Calculated properties

At the HSE06 level, tetragonal Fe₄Ga₃Ge (P4/mmm) (remark: doubtful: it relaxed to a cell whose proportions differ from the given one's by over 8%) shows a magnetization M of 0.77 μB/atom. According to HSEsol, Sc4ZrFe5 (P4/mmm) (at 6 GPa) (remark: doubtful) has a magnetization M of 0.84 μB/atom. At the PBEsol level, VFeCoGe (P4mm) shows a magnetization M of 0.23 μB/atom. As measured, VFeCoGe (alloy, Im-3m) has a saturation moment per atom of 0.4481 μB (100 K, magnetization isotherm to 3 T). According to PBEsol, tetragonal Rh₂CoBi (I4/mmm) (parallel magnetic moments) has a magnetization M of 0.53 μB/atom. At the rSCAN level, Ba4TiRuO8 (Cmmm) shows a magnetization M of 0.14 μB/atom. At the BEEF-vdW level, tetragonal FeNi₄ (I4/m) shows a magnetization M of 1.02 μB/atom. In experiments on FeNi4 (fcc, Fm-3m), the saturation moment per atom is 1 μB (0 K). At the r2SCAN level, monoclinic Fe₃Ir₂Pt₄Ni₃ (P2/m) shows a magnetization M of 1.31 μB/atom. At the PBEsol level, MoFe3Te4 (P-43m) shows a magnetization M of 0.98 μB/atom. At the PBEsol level, cubic TiCo (Pm3̄m) (uniaxial [111] strain of -2.4%) (remark: doubtful) shows a magnetization M of 0.33 μB/atom. At the r2SCAN level, Mn5Pt3 (P4/mmm) shows a magnetization M of 2.49 μB/atom. According to r2SCAN, monoclinic TaNbVO₆ (Cm) (↑↑↓) has a magnetization M of 0.11 μB/atom. At the HSE06 level, cubic TlNiF₃ (Pm3̄m) (in the unit cell of TlPdF₃) shows a magnetization M of 0.40 μB/atom. Experiment gives unstrained TlNiF3 (6H, P63/mmc) a saturation moment per atom of 0.084 μB (77 K). According to r2SCAN, TiTaO4 (I-4m2) (+0.8% biaxial strain in the (001) plane) has a magnetization M of 0.13 μB/atom. According to HSE06, cubic Ra₂LaOsO₆ (Fm3̄m) (under biaxial strain of +2% in the (001) plane) has a magnetization M of 0.30 μB/atom. According to r2SCAN-L, cubic Sr₃IrO₆ (Fm3̄m) has a magnetization M of 0.30 μB/atom. According to PBEsol, gamma-MnS (P63mc) (spins parallel) has a magnetization M of 2.45 μB/atom.